Computed values

| Compound | Symmetry | System | experimental value | Method | Remark | Result |
|---|---|---|---|---|---|---|
| magnesium copper fluoride MgCuF₄ | Cmmm, No. 65 | - | - | PET-OMat-S (machine-learned potential) | - | volume 12 Å^3/atom |
| orthorhombic tridymite (SiO₂) | C222₁, No. 20 | -2% biaxial strain parallel to (001) | unstrained SiO2 (P42/mnm): optical gap 8.75 eV (single crystal, 290 K, optical absorption threshold) | DFT-PBEsol | - | calculated smallest valence-to-conduction band gap at the same k-point 5.501 eV |
| 2H-Si | - | - | Si (Fd-3m): smallest direct gap 3.35 eV (298 K, unstrained, E0' transition at zone centre) | DFT (LDA) | - | calculated smallest valence-to-conduction band gap at the same k-point 0.936 eV |
| Mg5Hg3S4Se4 | R3m | +1.5% biaxial strain in the (0001) plane | - | DFT-PBE | - | a-axis lattice constant 4.270 Å; cell length c 81.62 Å; density ρ 4.513 g/cm³; mean nearest-neighbour distance 2.565 Å; minimum distance from Mg to its nearest neighbors 2.466 Å; maximum first-shell Mg–neighbour separation r_max 2.603 Å |
| 1T-PtS2 | P-3m1 | - | - | r2SCAN+rVV10 | - | isotropic shear modulus μ (Hill approximation) 35.15 GPa; VRH Young's modulus 85.45 GPa; stiffness matrix element C11 211.7 GPa; stiffness matrix element C12 64.28 GPa; stiffness matrix element C13 27.24 GPa |
| hafnium cobalt nickel germanide HfCo₅NiGe₆ | Cmm2, No. 35 | - | - | DFT (r2SCAN) | doubtful: the run may have ended in a false, metastable or unconverged electronic or spin state | a-axis lattice constant 5.081 Å; b-axis length 8.631 Å; cell length c 7.726 Å; density ρ 9.485 g/cm³; mean nearest-neighbour distance 2.434 Å; minimum distance from Hf to its nearest neighbors 2.627 Å |
| Pb₂SSe | R3̄m, No. 166 | - | - | DFT-PBE | - | isotropic shear modulus μ (Hill approximation) 29.17 GPa; VRH Young's modulus 73.31 GPa; stiffness matrix element C11 86.97 GPa; stiffness matrix element C12 26.32 GPa; stiffness matrix element C13 37.56 GPa |
| intermetallic RhCoPtAl₃ | P4mm, No. 99 | - | - | vdW-DF2 | - | net spin moment 0.1 μB/atom |